First-principles data

Pb₄SSe₂Te in R3m, rhombohedral (-0.5% (0001) biaxial strain) was studied in PET-OMat-S (machine-learned potential), where its volume equals 30.4 Å³/atom.
Within DFT (PBEsol), ordered Mg₀.₂₅Zn₀.₇₅O in P3m1, trigonal is found to have a hole mass (harmonic mean over directions) of 0.615 m_e.
Within DFT (PBEsol), LiGaSe2 in R3m is found to have a volume of 22.9 Å³/atom. In experiments on LiGaSe2 (Pna21), the volume is 22.98 Å³/atom (diffraction).
CHf₂N₃Nb₂ in Pm, monoclinic was studied in DFT (PBEsol), where its volume equals 11.1 Å³/atom.